Simulation summary

With vdW-DF3-opt1, we obtain for Ni6BBi2 [Fm-3m] (+1% uniaxial strain along [110]) a calculated energy gap of 0.0 eV.

Calculations on Cu3AsS3Se [Cm, No. 8] (-2.25% isotropic strain within the (010) plane) with DFT (LDA) yield a calculated energy gap of 0.0 eV.

With DFT-PBEsol, we obtain for Au4Sn2BiSb [I-4m2, No. 119] a calculated energy gap of 0.0 eV.

With SCAN, we obtain for FePt6Pd [P4/mmm, No. 123] a calculated energy gap of 0.0 eV.

With PBEsol+DMFT, we obtain for CdCr2SnO6 [R3, No. 146] a calculated energy gap of 2.5 eV.

With hybrid DFT (HSE06), we obtain for KGeO [I4/mmm, No. 139] a calculated energy gap of 0.0 eV.

Calculations on MoP2 [Cmc2_1, No. 36] with PBEsol+DMFT yield a calculated energy gap of 0.0 eV. Experimentally, it has a band gap of 0 eV (orthorhombic Cmc21, metallic, no gap).

Calculations on BiSF [P6_3mc, No. 186] with optB88-vdW yield a calculated energy gap of 1.7 eV.